First-principles data

According to HSE06, GaAlSb2 [P2/m] has a computed Eg^dir of 0.529 eV. At the r²SCAN0 level, tetragonal CdGa2O4 [P-42m] (-1.2% isotropic strain within the (001) plane) shows a computed Eg^dir of 4.185 eV. In the lab, unstrained CdGa2O4 (Fd-3m) shows a band gap of 3.5 eV (powder, diffuse reflectance). At the PBEsol+D3 level, tetragonal BeZn3Te4 [I-42m] (+2% isotropic strain within the (001) plane) shows a computed Eg^dir of 1.498 eV. At the B3LYP level, trigonal ScAl5N6 [P31m] (with the lattice vectors of GaAl5N6) shows a computed Eg^dir of 5.999 eV. According to evGW0@r²SCAN, ZrRu2Si [Fm-3m] (-3% uniaxial strain along [001], other dimensions held) has a computed Eg^dir of 0.847 eV. According to DD-r²SCANH, SrPb2Br5Cl [Cm] has a computed Eg^dir of 5.346 eV. According to HSE06, rhombohedral GaAl2B2N5 [R3m] (-2.25% isotropic strain within the (0001) plane) has a computed Eg^dir of 4.916 eV. At the mBJ level, Te [P3121] (+3% shear strain between [0001] and [1-100]) shows a computed Eg^dir of 0.724 eV. Experiment gives unstrained Te (P3121) a band gap of 0.33 eV. At the PBEsol level, trigonal GaAlN2 [P3m1] shows a computed Eg^dir of 2.838 eV. At the PBE0 level, monoclinic InGa3P4 [Pm] (under an applied pressure of 3 GPa) shows a computed Eg^dir of 2.623 eV. At the HSE06 level, orthorhombic Ga3PAsBi [Imm2] shows a computed Eg^dir of 0.293 eV. At the r²SCAN+D3(BJ) level, tetragonal Li3PTe4 [I-42m] shows a computed Eg^dir of 1.358 eV.